Computed values

According to HSE06, In₇Pb₂ [P3̄1m] has a volume of 27.8 Å³/atom.
According to N12-SX, wurtzite GaN [P63mc] has a computed smallest direct gap of 3.448 eV. Measurements on GaN (P63mc) find a band gap of 3.4 eV (wurtzite, optical).
According to PBEsol, In₃NAs₂ [P3m1] (uniaxially strained by +1.5% along [0001]) has a mean transverse strain of -0.442 %.
According to rVV10, HfVSe₂Te₂ [P6̄m2] has a density of 6.879 g/cm³, a mean distance to the nearest neighbour of 2.748 Å, a lattice constant a of 3.647 Å, a lattice constant c of 13.47 Å and a mean distance from the V site to its 6 nearest neighbours of 2.607 Å.
According to HSE06, MgTaIr₂ [P4/mmm] has a density of states within about 0.2 eV of the Fermi level of 0.410 states/eV per atom and a mean Fermi velocity of 7.216 10⁵ m/s.
According to PBEsol, Fr₂AsOCl₄F [I4mm] (remark: without LO-TO splitting) has a top optical phonon of 831 cm-1.
At the r²SCAN level, corundum-type V₂O₃ [R3̄c] shows a density of states within about 0.4 eV of the Fermi level of 0.479 states/eV per atom, a spin polarisation near the Fermi level of 99.15 % and a largest spin moment on one atom of 1.659 μB. In experiments on V2O3 (R-3c), the ordered moment is 1.2 μB (for V).
According to B1WC, MgZn₂O₃ [I4/mmm] has a computed smallest direct gap of 4.158 eV. As measured, MgZn2O3 (alloy, P63mc) has a band gap of 3.99 eV (film, optical transmission).
According to PBEsol, Sr2GeAl7 [P-4m2] has a phonon-limited resistivity at 300 K of 26.7 μΩ cm.
At the r²SCAN level, Ti₃MoSi₂ [P3̄m1] shows an energy of formation of -0.60 eV/atom.
At the r²SCAN level, NbZn₃Pt₄ [I4/mmm] shows a volume of 14.9 Å³/atom.
At the SCAN level, CoPt₂Cu [P4/mmm] shows a net moment of 0.67 μB/atom.
At the HSE06 level, BaLu₂As₂ [I4/mmm] shows an elastic constant C33 of 69.27 GPa, an elastic constant C44 of 9.20 GPa, a Poisson's ratio (Hill average) of 0.305, a longitudinal speed of sound in a polycrystal of 2.871 km/s, a transverse speed of sound in a polycrystal of 1.521 km/s and an elastic Debye temperature of 163.8 K.
According to PBEsol, SnTaNbS₄O₂ [Cm] has a density of states within about 0.4 eV of the Fermi level of 0.276 states/eV per atom.
At the MACE-MPA-0 (machine-learned potential) level, CaS [P6₃/mmc] (uniaxially strained by -0.5% along [112̄0]) shows a volume of 23.7 Å³/atom. Experiment gives unstrained CaS (Fm-3m) a volume of 23.03 Å³/atom (diffraction).
According to GAM, Ca₃MgSc₂Ag₆ [I4mm] has a computed band gap of 0.00 eV.
At the PBEsol level, Al₄PAs₃ [Amm2] (remark: doubtful) shows a mean electronic relative permittivity of 9.182, a mean lattice thermal conductivity at 300 K of 45.62 W/(m K), a mean lattice thermal conductivity at 300 K with a single isotope of each element of 45.62 W/(m K) and a long-wavelength refractive index (mean over directions) of 3.030.
According to optB88-vdW, Mg₃Zn₃S₂Se₂Te₂ [C2] (remark: doubtful) has a hole mass (harmonic mean over directions) of 0.375 m_e.
According to r²SCAN-L, BiScS₃ [P2₁/m] has a hole mass (harmonic mean over directions) of 0.616 m_e.
At the PET-OMAD-S (machine-learned potential) level, ZnAlAsSe [R3m] shows a bulk modulus of 65 GPa.
At the WC level, Pd₃In [Pm3̄m] (uniaxially strained by -1.6% along [110]) shows a lowest optical phonon at the zone centre (negative if imaginary) of 117.8 cm⁻¹.
At the HSEsol level, Ru₄Cu₃NiP₄ [P4̄3m] (constrained to the Ru₄NiPd₃P₄ lattice) (remark: doubtful) shows a density of states within about 0.4 eV of the Fermi level of 0.313 states/eV per atom.
According to vdW-DF3-opt2, Ta2SiGe3 [C2] (remark: doubtful: it includes the strain energy of another functional's geometry) has an energy of formation of -0.24 eV/atom.
According to PBEsol, Mg₄CdTe₅ [R3m] has an energy of formation of -0.73 eV/atom.